## titanium manganese boride (TiMn2B6) [R-3m]
SevenNet-l3i5 (machine-learned potential) results
E_form: -0.58 eV atom⁻¹

## ordered Si1.5Ge0.5Ta [F222]
r2SCAN meta-GGA results
E_form: 0.30 eV atom⁻¹

## niobium molybdenum nitride (NbMoN2) [P6_3/mmc]
DFT (PBE) results
remark: doubtful: it includes the strain energy of another functional's geometry
E_form: -0.69 eV atom⁻¹

## zinc telluride (ZnTe) [R3m]
SevenNet-l3i5 (machine-learned potential) results
E_form: -0.49 eV atom⁻¹
lab value: ZnTe (F-43m): formation enthalpy = -28.5 kcal/mol (298 K)

## GeNi3PdSi3 [Pm]
PET-OMat-S (machine-learned potential) results
E_form: -0.42 eV atom⁻¹

## C2Ge2PbSi3 [P3m1]
DFT (PBE) results
E_form: 0.18 eV atom⁻¹

## Sc-Ta-Al compound Sc2Ta2Al3 [P6/mmm]
DFT (PBE) results
remark: doubtful: it includes the strain energy of another functional's geometry
E_form: -0.33 eV atom⁻¹

## Hf2W [Cmmm]
r2SCAN meta-GGA results
remark: doubtful: it includes the strain energy of another functional's geometry
E_form: 0.20 eV atom⁻¹

## TiIrAl2 [I4/mmm]
DFT-LDA results
remark: doubtful: it includes the strain energy of another functional's geometry
E_form: -0.63 eV atom⁻¹

## B2 TiRu [Pm-3m]
LAK results
E_form: -0.89 eV atom⁻¹
lab value: formation enthalpy = -154 kJ/mol (calorimetry)

## barium titanium tin oxide (Ba2TiSnO6) [Fm-3m]
DFT (PBE) results
remark: doubtful: it includes the strain energy of another functional's geometry
E_form: -2.61 eV atom⁻¹

## manganese iron nickel oxide (MnFeNiO4) [Imma]
PBE+U results
E_form: -1.69 eV atom⁻¹

## wurtzite AlN [P6_3mc]
DFT (PBE) results
E_form: -1.41 eV atom⁻¹
lab value: formation enthalpy = -76.5 kcal/mol (298 K)

## V-Mn-Rh compound V6Mn16Rh7 [Fm-3m]
DFT (PBE) results
E_form: 0.12 eV atom⁻¹

## Ru-Al compound RuAl2 [I4/mmm]
r2SCAN meta-GGA results
remark: doubtful: it includes the strain energy of another functional's geometry
E_form: -0.76 eV atom⁻¹

## Fe2PtNi [Pmmm]
SevenNet-l3i5 (machine-learned potential) results
remark: doubtful: it relaxed to a cell whose proportions differ from the given one's by over 8%
E_form: -0.20 eV atom⁻¹

## Fe2PtPd [Pmmm]
DFT (PBE) results
E_form: -0.15 eV atom⁻¹

## Mg2O6SiTi [R3]
DFT (PBE) results
E_form: -2.82 eV atom⁻¹

## BrCs2Na2P [P4mm]
DFT (PBEsol) results
remark: doubtful: it includes the strain energy of another functional's geometry
E_form: -0.78 eV atom⁻¹

## tungsten molybdenum chromium nitride (W2MoCrN4) [P3m1]
PET-OMat-S (machine-learned potential) results
E_form: -0.41 eV atom⁻¹

## Pb6SSe2Te3 [C2/m]
PET-OMAD-S (machine-learned potential) results
E_form: -0.45 eV atom⁻¹

## PbTi2SnO6 [P4/mmm]
DFT (PBEsol) results
E_form: -2.36 eV atom⁻¹

## lead titanium tin oxide (Pb2TiSnO6) [Pmm2]
DFT (PBE) results
remark: doubtful: it includes the strain energy of another functional's geometry
E_form: -1.81 eV atom⁻¹

## Hf-Cu compound HfCu [R-3m]
DFT (PBEsol) results
E_form: 0.18 eV atom⁻¹